First-principles data

Crystal; Space group; Functional; Result; experiment
I-copper tungsten sulfide; I-42m, No. 121; HSEsol; "calculated smallest direct band-gap energy Eg,dir 2.81 eV; calculated Eg^SOC 2.45 eV; density 4.77 g/cm³; signed distance to the hull of all other phases (positive above) 62 meV per atom"; band gap = 2.1 eV (powder, diffuse reflectance)
Rb2KYF6; R-3; HSE06 hybrid DFT; calculated smallest direct band-gap energy Eg,dir 8.62 eV; -